MACE-MPA-0 (machine-learned potential) run on tetragonal KMnF2Cl2 (space group P4/mmm) finished: compression modulus = 39 GPa
hybrid DFT (HSE06) run on ScHfAu4Si2 (space group Amm2), -0.8% biaxial strain in the (001) plane finished: electronic DOS in a window of about ±0.2 eV centered on the Fermi energy = 0.214 states/eV per atom, strain-induced change in total energy = 1.797 meV per atom, half-trace of the in-plane stress tensor (compression negative) = -2.107 GPa
hybrid DFT (HSE06) run on rhombohedral KInBa2Br6 (space group R3) finished: volume per atom = 43.5 Å3/atom
HSE12s run on monoclinic ReAu3Cu (space group C2/c) finished: calculated energy gap = 0.00 eV
SevenNet-0 (machine-learned potential) run on monoclinic PdTa2Se6 (space group C2/m) (remark: doubtful: it includes the strain energy of another functional's geometry) finished: formation energy = -0.62 eV per atom
DFT (r2SCAN) run on Rb3VTe4 (space group I-43m) finished: hole effective mass mh* harmonically averaged over directions = 0.820 m₀, elastic stiffness constant C11 = 26.79 GPa, elastic stiffness constant C12 = 4.79 GPa, elastic stiffness constant C44 = -3.23 GPa
r2SCAN+SOC run on V2Re7 (space group P-3m1), -2.4% biaxial strain in the (0001) plane finished: electronic DOS in a window of about ±0.2 eV centered on the Fermi energy = 0.702 states/eV per atom, strain-induced change in total energy = 34.14 meV per atom, half-trace of the in-plane stress tensor (compression negative) = -16.18 GPa
DFT (PBEsol) run on KScTe4 (space group P4/nbm) finished: volume per atom = 31.1 Å3/atom
hybrid DFT (HSE06) run on orthorhombic Cd2LuPt (space group Cmcm) finished: electronic DOS in a window of about ±0.2 eV centered on the Fermi energy = 0.303 states/eV per atom
SevenNet-0 (machine-learned potential) run on hexagonal V3ZnN2 (space group P63/mmc) finished: volume per atom = 10.8 Å3/atom
SevenNet-0 (machine-learned potential) run on hexagonal Y2O3 (space group P-3m1) finished: volume per atom = 13.9 Å3/atom; vs experiment: Y2O3 (Ia-3): volume 14.87 Å³/atom (diffraction)
SevenNet-0 (machine-learned potential) run on monoclinic Cu2GeS3, (100) in-plane biaxial strain of -1% finished: strain-induced change in total energy = 1.403 meV per atom, half-trace of the in-plane stress tensor (compression negative) = -1.194 GPa